Calculated properties

formula	space group	system	theory	remark	result	measured
vanadium(IV) oxide(R)	-	(100) surface, 11.3 Å film	DFT (PBE)	-	workfunction 5.63 eV	VO2 (P21/c): work function 4.81 eV
rock salt hafnium(III) nitride	-	(001) surface, 6.8 Å film	DFT (PBEsol)	-	surface energy σ 1.71 J m⁻²	-
SrPdPtAs$_2$	P4/nmm	(110) surface, 4.4 Å film	DFT (PBEsol)	-	surface energy σ 0.80 J m⁻²	-
Fe$_2$W$_2$Ni	Cmmm	-	WC	-	DOS near E$_F$ (about ±0.4 eV) 1.010 states/eV per atom	-
TaNbAsP	Imm2	(010) surface, 6.8 Å film	DFT (PBEsol)	-	⟨d$_{NN}$⟩ 2.497 angstrom; film thickness t from the outermost nuclear positions 5.576 angstrom; minimum distance between any two atoms 2.462 angstrom	-
Ge$_2$STe	Pm	neutral native Ge interstitial (Ge$_{i}$), 32-atom cell	DFT (PBEsol)	-	maximum displacement of a host atom from its unrelaxed position 0.813 angstrom	-
Ni2Al5	P63/mmc	neutral C interstitial, 28-atom cell	rSCAN	-	DOS near E$_F$ (about ±0.4 eV) 0.329 states/eV per atom	-
dicalcium lead tetraoxide	Pbam	(010) surface, 9.7 Å film	DFT (PBEsol)	-	surface energy σ 1.10 J m⁻²	-
Hf$_3$ZrS$_{12}$	-	2D slab	vdW-DF2	-	conduction band minimum below the vacuum level 5.05 eV	-
TiGeSi	F222	(110) surface, 4.3 Å film	RPBE	doubtful: it includes the strain energy of another functional's geometry	surface energy σ 1.48 J m⁻²	-
MgGe$_3$O$_4$	P2$_1$/m	-	DFT (PBEsol)	-	formation energy from the elements -1.51 eV atom⁻¹	-
arsenic(III) selenide	P2$_1$/c	2D slab, 1 layer	PBE+D3(BJ)	-	⟨d$_{NN}$⟩ 2.416 angstrom; thickness d from the bottommost to the topmost atom 2.962 angstrom; a-axis lattice constant 4.193 angstrom; unit cell dimension b 12.06 angstrom	-
GaBP$_2$	R3m	Si replacing Ga (SiGa), 1 in 7	DFT-LDA	-	computed maximum gap around the Fermi energy 0.367 eV; computed ε(lowest unoccupied) − ε(highest occupied) 0.000 eV	-
MnP-type PdGe	Pnma	-	DFT (PBEsol)	-	cell volume per atom 16.3 Å3/atom	volume 15.75 Å³/atom (diffraction)
15R-zinc(II) sulfide	-	(11$\bar{2}$0) surface, 7.6 Å film	PET-OMat-S+D3(BJ) (machine-learned potential)	-	surface energy σ 0.65 J m⁻²	-
LaSO	Cmce	-	DFT (PBEsol)	-	a-axis lattice constant 13.16 angstrom; unit cell dimension b 5.873 angstrom; lattice parameter c 5.869 angstrom	a = 13.215, b = 5.943, c = 5.938 Å (diffraction, on the paper's own axes)
YAgTe$_2$	P$\bar{4}$2$_1$m	(100) surface, 17.3 Å film	HSE06 hybrid DFT	-	E$_{vac}$ − E$_{VBM}$ 5.68 eV	-
CuAu-ordered Ga2SbAs	P-4m2	-	DFT-LDA	-	theoretical density 5.605 g/cm^3; ⟨d$_{NN}$⟩ 2.501 angstrom; average distance between Sb and its 4 nearest neighbours 2.589 angstrom; average distance between As and its 4 nearest neighbours 2.471 angstrom	-
PtPdZn$_2$	Pmmm	-	DFT (PBEsol)	-	bulk modulus B$_0$ 190 GPa	-
BaCaNb$_2$O$_6$	Amm2	neutral native O interstitial (O$_{i}$), 30-atom cell	DFT (PBE)	-	DOS near E$_F$ (about ±0.4 eV) 0.216 states/eV per atom	-
TiGaSb	Fdd2	-	DFT (PBEsol)	-	a-axis lattice constant 5.259 angstrom; unit cell dimension b 9.201 angstrom; lattice parameter c 8.907 angstrom; theoretical density 7.378 g/cm^3; ⟨d$_{NN}$⟩ 2.731 angstrom; minimum distance between any two atoms 2.720 angstrom	-
Si$_4$Ge$_3$C	P$\bar{4}$3m	-	r2SCAN meta-GGA	doubtful: it includes the strain energy of another functional's geometry	mixing enthalpy with respect to F$\bar{4}$3m SiC and F$\bar{4}$3m SiGe 283.8 meV atom⁻¹	-
Sc2OSSe	P6_3mc	-	SevenNet-0 (machine-learned potential)	-	elastic modulus C$_{44}$ 28.82 GPa	-
InAl$_2$P$_2$As	P3m1	(11$\bar{2}$0) surface, 6.0 Å film	DFT-LDA	doubtful: it includes the strain energy of another functional's geometry	surface energy σ 0.96 J m⁻²	-